When monoclinic BaSb<sub>2</sub> (P2<sub>1</sub>/m) is calculated with r2SCAN, the volume is 36 Å³/atom.
We ran PBEsol on monoclinic Ta<sub>2</sub>TiVC<sub>4</sub> (P2/m) and found that its formation energy is -0.7 eV/atom.
We ran HSE06@PBE on Mg2SSe (P3m1) (at 6 GPa) and found that its calculated band gap is 4.2 eV.
When cubic Cs<sub>2</sub>NaFeF<sub>6</sub> (Fm-3m) is calculated with PBEsol, the calculated band gap is 1.5 eV.
We ran PBE on trigonal CdHgBeTe<sub>3</sub> (P3m1) (under uniaxial strain of +1.5% in the [1-100] direction) and found that its volume is 32 Å³/atom.
We ran LDA on InGaAlN3 (P63mc) and found that its mean electron effective mass is 0.16 m_e.
When Os (P63/mmc) is calculated with SevenNet-l3i5 (machine-learned potential), the volume is 14 Å³/atom. Experimentally, it has a volume of 13.98 Å³/atom (diffraction).
When trigonal YScAlN<sub>3</sub> (P3m1) is calculated with PET-OMat-S (machine-learned potential), the elastic constant C44 is 109.4 GPa, the Poisson's ratio (Hill average) is 0.261, the longitudinal speed of sound in a polycrystal is 8.190 km/s, the transverse speed of sound in a polycrystal is 4.660 km/s and the elastic Debye temperature is 682.5 K.
When tetragonal Li<sub>4</sub>PbSe<sub>2</sub>I<sub>2</sub> (P4/mmm) (under uniaxial strain of +3.6% in the [100] direction) is calculated with HSE06@PBE, the calculated band gap is 1.3 eV.
We ran PBEsol on hexagonal LaH<sub>2</sub>F (P6/mmm) (under uniaxial strain of -0.8% in the [11-20] direction) and found that its calculated smallest direct gap is 2.337 eV.
When tetragonal Pb<sub>4</sub>C<sub>3</sub>Ge (P-4m2) (under biaxial strain of +2% in the (001) plane) is calculated with SevenNet-0 (machine-learned potential) (remark: doubtful: it relaxed to a cell whose proportions differ from the given one's by over 8%), the energy relative to the unstrained cell is 2.958 meV/atom and the mean in-plane stress, positive in tension is 1.059 GPa.
When monoclinic Zn<sub>6</sub>S<sub>5</sub>Te (Cm) (under uniaxial strain of -1% in the [100] direction) is calculated with PBE, the volume is 22 Å³/atom.
When trigonal LaScO<sub>3</sub> (P3m1) (at the lattice parameters of LaYO<sub>3</sub>) is calculated with PBE, the static dielectric constant is 30. Measurements on unstrained LaScO3 (Pnma) find a static permittivity of 30 (298 K).
When ScRuP (P-62m) (-2% biaxial strain in the (0001) plane) is calculated with PBE, the strain normal to the (0001) plane is 1.672 %.
We ran PBEsol on tetragonal NiRu (P4/mmm) (at the lattice parameters of NiFe) and found that its density of states within about 0.2 eV of the Fermi level is 1.154 states/eV per atom, its mean Fermi velocity is 4.221 10⁵ m/s, its shear modulus (Hill average) is 185.8 GPa, its Young's modulus (Hill average) is 490.3 GPa, its elastic constant C11 is 685.2 GPa and its elastic constant C12 is 327.8 GPa.
We ran PBE+U on cubic ZrSiO<sub>4</sub> (F-43m) (at the lattice parameters of TiSiO<sub>4</sub>) and found that its calculated band gap is 5.0 eV. When unstrained ZrSiO4 (phase not stated) is measured, the band gap is 6.5 eV (approximate).